formula  symmetry  system  theory  remark  work function φ [eV]  experimental value
MnP-type PtGe (010) surface  -  t_film = 3.7 Å  LDA  -  5.2  -
Pd  Fm-3m  (110) surface, 11.0 Å film  vdW-DF-C09  -  4.8  work function 5.2 eV ((110) face)
monoclinic Sn2Zn2Se3Te3  Cm, no. 8  isolated sheet, number of layers: 1  PBEsol+D3(BJ)  doubtful  4.7  -
trigonal Bi2NiPd (11-20) surface  P-3m1, no. 164  t_film = 4.3 Å  GGA-PBE  -  3.8  -
orthorhombic Ti2HfN3 (001) surface  Immm, no. 71  t_film = 9.3 Å  RPBE  -  2.9  -
2H-TaS2  -  isolated sheet, 3 ML  LDA  -  6.2  TaS2 (P63/mmc): work function 5.6 eV
rocksalt ScN (001) surface  Fm-3m, no. 225  t_film = 9.0 Å  LDA  -  3.8  -
orthorhombic ordered TiGa0.5Al0.5 (110) surface  Pmmm, no. 47  t_film = 9.3 Å  GGA-PBE  -  4.3  -